GFN1-xTB (tight binding) predicts that orthorhombic Mo2SSe3 (Imm2) (+1% isotropic strain within the (010) plane) (remark: doubtful: it relaxed to a cell whose proportions differ from the given one's by over 8%) has a mean electron effective mass of 0.87 electron masses.
PET-OMat-S (machine-learned potential) gives Sn3SiO8 (Pmmm) (+1% biaxial strain in the (010) plane) a volume of 11.7 Å³ per atom.
PBE gives tetragonal SnNi2Hf2 (P4/mbm) (under uniaxial strain of -0.5% in the [001] direction) a mean transverse strain of 0.178 %.
HSE06@PBE gives hexagonal Tl3Br2I (P-6m2) (under uniaxial strain of +1% in the [0001] direction) a theoretical band gap of 2.23 eV.
PBEsol gives tetragonal PbRbI2Br (P4/mmm) (at 4 gigapascals) a volume of 39.3 Å³ per atom.
PBEsol gives rhombohedral Mn4CdS5 (R-3m) (+0.75% isotropic strain within the (0001) plane) a strain normal to the (0001) plane of -0.675 %.
PBE+U gives monoclinic FeV3Mg2O8 (C2/m) a lattice constant a of 10.49 Å, a lattice constant b of 6.028 Å, a lattice constant c of 6.041 Å and a β of the conventional cell of 125.0 °.
PBE predicts that cubic NiSrBaSbO6 (F-43m) (remark: doubtful: it includes the strain energy of another functional's geometry) has a formation energy of -1.80 eV per atom.
PBE predicts that orthorhombic WTaO4 (Cmmm) has a volume of 11.7 Å³ per atom.
PBEsol gives Cu3TaTe4 (P-43m) a volume of 25.2 Å³ per atom.
PBEsol predicts that hexagonal palladium silicide (P63/mmc) (at 1.5 gigapascals) has a volume of 13.8 Å³ per atom. Measurements on Pd2Si (P-62m) at ambient pressure find a volume of 13.94 Å³/atom (diffraction).
MACE-MPA-0 (machine-learned potential) gives orthorhombic NbBiBa2O6 (Pmm2) a volume of 18.2 Å³ per atom.
PBE predicts that rhombohedral Zn3Mg2Se5 (R3m) has a density of 4.258 g/cm³, a mean distance to the nearest neighbour of 2.506 Å, a lattice constant a of 4.125 Å, a lattice constant c of 50.77 Å and a mean distance from the Se site to its 4 nearest neighbours of 2.531 Å.
LDA predicts that orthorhombic NiPtSi2 (Pmn21) has a density of states within about 0.2 eV of the Fermi level of 0.270 states/eV per atom.
HSE06@PBE predicts that Cd2Zn2S3Se (P3m1) has a theoretical band gap of 2.28 eV.
PBE predicts that Sn2Ge2SeTe3 (Cm) (-3% uniaxial strain along [001]) has an energy relative to the unstrained cell of 2.694 meV/atom and a uniaxial stress, positive in tension of -0.872 GPa.